BaB2O3F2 (P31m) / HSE06 / computed VBM–CBM gap 9.0 eV
rock salt ScS (Fm-3m, cubic) / r2SCAN / ρ 3.62 g/cm3 / formation energy with respect to competing phases 16 meV per atom / E_coh per atom 5.60 eV atom⁻¹ / DOS at EF 0.51 per eV per atom [measured: density = 3.66 g/cm³ (NaCl type, 298 K)]
MoCr2Co2Be18 (Fd-3m, cubic), non-spin-polarized / r2SCAN / ρ 3.87 g/cm3 / E_coh per atom 3.97 eV atom⁻¹ / DOS at EF 0.722 per eV per atom
La2Re4AlSi3C2 (P4mm, tetragonal) / r2SCAN / E_f -0.4 eV atom⁻¹
NaIn4Br5 (Amm2, orthorhombic) / G0W0 from r2SCAN, before the exciton / computed G₀W₀ quasiparticle gap (excitonic effects neglected) 2.65 eV
K2PtBr6 (I4/m) / r2SCAN+rVV10 / E_f -1.1 eV atom⁻¹ [measured: K2PtBr6 (Fm-3m): formation enthalpy = -1021.3 kJ/mol (298 K)]
CoBr2 (I-42d, tetragonal) / r2SCAN / largest local moment 2.46 μB / magnetic polarization J 0.00 T / min(E_non-FM) − EFM -37 meV per magnetic atom [measured: CoBr2 (P-3m1): ordered moment = 2.8 μB (for Co, neutron diffraction)]
BaLaCoPtO6 (R-3, rhombohedral) / r2SCAN+U / net magnetization 0.1 μ_B/atom
TlBiPd2O6 (Cccm, orthorhombic) / r2SCAN+rVV10 / E_f -0.8 eV atom⁻¹
K2NiF4-type Ca2GeO4 / HSE06 / net magnetization 0.0 μ_B/atom
Sn4Ge2SbAs3 (P3m1, trigonal) / r2SCAN / net magnetization 0.0 μ_B/atom
Fe3AlO6 (R-3) / r2SCAN / E_f -2.1 eV atom⁻¹
ZrPtGa (F-43m) / r2SCAN / E_f -0.9 eV atom⁻¹
CsTlPb2F6 (Fm-3m) / PBE / E_f -2.3 eV atom⁻¹
Cs3Al2S4Br (C2/m, monoclinic) / PBE / average volume per atom 38 Å3/atom
Mg2Hf5W5Rh6 (P-3m1) / PBE / net magnetization 0.0 μ_B/atom
Ra2MnSiO6 (P-3m1, trigonal) / r2SCAN+U / ρ 7.39 g/cm3 / formation energy with respect to competing phases 102 meV per atom
Li2CaPb (Fm-3m, cubic) / r2SCAN / net magnetization 0.0 μ_B/atom
NaPF6 (R-3, rhombohedral) / r2SCAN / average volume per atom 13 Å3/atom [measured: NaPF6 (Fm-3m): volume = 13.79 Å³/atom (diffraction)]
LuHfBi (I4/mmm, tetragonal) / r2SCAN / computed VBM–CBM gap 0.0 eV
NaCu3Se2 (R3m) / HSE06 / average volume per atom 19 Å3/atom
Li4Ca3Si2N6 (C2/m) / the RPA on formation and cohesion (on PBEsol's orbitals) / RPA formation energy -1.06 eV atom⁻¹ / E_coh (RPA) 4.26 eV atom⁻¹
wolframite-type InTaO4 / G0W0 from r2SCAN / smallest direct quasiparticle gap from G0W0 on top of r2SCAN 5.91 eV / Eg,dir − Eg (G0W0 on r2SCAN) 0.21 eV
Rb2NiBr6 (P21/m, monoclinic) / HSE06 / computed min. direct gap 3.24 eV
RbCd4S4Cl (P3m1, trigonal) / r2SCAN / E_f -1.0 eV atom⁻¹
MnHPO3 (R-3, rhombohedral) / PBE+U / E_f -2.0 eV atom⁻¹
NaAlSn5 (P1, triclinic) / PBE / computed VBM–CBM gap 0.3 eV
Rb2La2ZnS5 (P3m1) / r2SCAN+rVV10 / net magnetization 0.0 μ_B/atom
monoclinic Ga2S3 (Cc, monoclinic) / r2SCAN / net magnetization 0.0 μ_B/atom
CrAsO4 (Cmmm) / r2SCAN+U / E_f -1.8 eV atom⁻¹ [measured: CrAsO4 (phase not stated): formation enthalpy = -1062.1 kJ/mol (298.15 K)]
MgSiAs2 (C222) / r2SCAN / average volume per atom 23 Å3/atom
K2PdRuO6 (Imma, orthorhombic) / r2SCAN / E_f -1.1 eV atom⁻¹